Within HSE06 hybrid DFT, CsLaCdTe3 in Cmcm (-0.75% uniaxial deformation along [100]) is found to have a computed smallest direct gap of 2.459 eV, an energy relative to the unstrained cell of 0.327 meV/atom and a uniaxial stress, positive in tension of -0.296 GPa.
Mg5Cd in Amm2 was studied in r2SCAN+SOC, where its formation energy equals -0.04 eV/atom.
ordered SrHg1.5Zn0.5Ga2 in P-4m2 was studied in WC, where its computed band gap equals 0.00 eV.
Within HSE06+D3(BJ), C12H10CuN12 in P-1 (+1.5% (001) biaxial strain) is found to have a computed band gap of 3.81 eV.
Within TPSS, CsPbBr3 in I4/mcm (remark: doubtful: it includes the strain energy of another functional's geometry) is found to have a formation energy of -1.41 eV/atom.
Fe5CoRh2 in I4/mmm (-2.25% (001) biaxial strain) was studied in DFT-LDA, where its volume equals 11.5 Å³/atom.
Ti5W2 in I4/mmm was studied in DFT (PBEsol), where its density of states within about 0.2 eV of the Fermi level equals 1.732 states/eV per atom.
Within N12-SX, an atomically thin sheet of PbFI is found to have a computed band gap of 3.29 eV.
Na2H4ScO4Cl in P4/nmm was studied in DFT (PBEsol), where its shear modulus (Hill average) equals 12.63 GPa, its Young's modulus (Hill average) equals 33.30 GPa, its elastic constant C11 equals 41.33 GPa, its elastic constant C12 equals 25.94 GPa and its elastic constant C13 equals 25.63 GPa.
InGeP in P3m1 (+1.5% biaxial strain in the (0001) plane) was studied in HSE06 hybrid DFT, where its computed smallest direct gap equals 0.557 eV, its energy relative to the unstrained cell equals 5.425 meV/atom and its mean in-plane stress, positive in tension equals 2.164 GPa.
Within r2SCAN meta-GGA, MnFe2Si3 in Cmmm is found to have a density of 5.254 g/cm³, a mean distance to the nearest neighbour of 2.401 Å, a lattice constant a of 4.794 Å, a lattice constant b of 8.408 Å, a lattice constant c of 3.934 Å and a mean distance from the Si site to its 6 nearest neighbours of 2.411 Å.
Co7Cu in Fm-3m was studied in LDA (VWN), where its density of states within about 0.2 eV of the Fermi level equals 1.167 states/eV per atom, its spin polarisation near the Fermi level equals -71.62 % and its largest spin moment on one atom equals 1.581 μB.
Within SevenNet-0 (machine-learned potential), CuAg7 in I4/mmm (remark: doubtful) is found to have a Poisson's ratio (Hill average) of 0.415, a longitudinal speed of sound in a polycrystal of 3.439 km/s, a transverse speed of sound in a polycrystal of 1.310 km/s and an elastic Debye temperature of 170.8 K.
TaMoCo5Pt in Amm2 was studied in HSE06 hybrid DFT, where its magnetic moment equals 0.80 μB/atom.
orthorhombic CaZrO3 in Pnma (pressurized to 4 GPa) was studied in DD-r2SCANH, where its computed band gap equals 6.54 eV.
Measurements on Ba2LuRuO6 (Fm-3m) find an ordered moment of 2.43 μB (powder, for Ru, 5 K, elastic neutron scattering). Within DFT (PBEsol), double perovskite Ba2LuRuO6 (initial symmetry P-1) (remark: not the ground state; doubtful: differences from other cells or methods may come from unequal k-meshes, smearings or other settings) is found to have a largest spin moment on one atom of 1.830 μB.